Compound & Symmetry & Case & Theory & Mean atomic volume [Å^3/atom] & experiment \\
\hline
Nd$_2$InNO$_3$ & I4mm & - & DFT (PBEsol) & 14.6 & - \\
Mo2In2C & P63/mmc & - & DFT (PBEsol) & 16.3 & - \\
C$_{14}$H$_{12}$Cl$_6$Si$_2$ & P-1 & at a pressure of 0.5 GPa & PET-OMat-S+D3(BJ) (machine-learned potential) & 12.7 & C14H12Cl6Si2 (P-1) at ambient pressure: volume 13.78 Å³/atom (293 K, diffraction) \\
NbIr & P4/mmm & +2% uniaxial strain along [001] & DFT-LDA & 15.4 & unstrained NbIr (P4/mmm): volume 15.68 Å³/atom (diffraction) \\
H3PO4 & Cm & at 4 GPa & DFT-LDA & 7.1 & H3PO4 (P212121) at ambient pressure: volume 8.58 Å³/atom (295 K, diffraction) \\
Sn3SeTe2 & P-3m1 & P-3m1 order with 33% unlike pairs & SOGGA & 28.8 & - \\
CaInAlSe$_4$ & I-4 & under biaxial strain of -2% in the (100) plane & OFR2 & 27.0 & - \\
Ni$_3$Cu$_5$ & P4mm & +1% [110] uniaxial strain & PET-OMat-S (machine-learned potential) & 11.4 & - \\
NbVNi$_8$ & Pmmm & - & SG4 & 11.3 & - \\
BaCuZn$_2$ & R3m & - & MS1 & 23.6 & - \\
U3O8 & P-31m & - & MACE-MPA-0 (machine-learned potential) & 14.2 & volume 15.12 Å³/atom (diffraction) \\
Au3Cu & Imm2 & - & EAM (force field) & 15.2 & Au3Cu (Pm-3m): volume 15.58 Å³/atom (diffraction) \\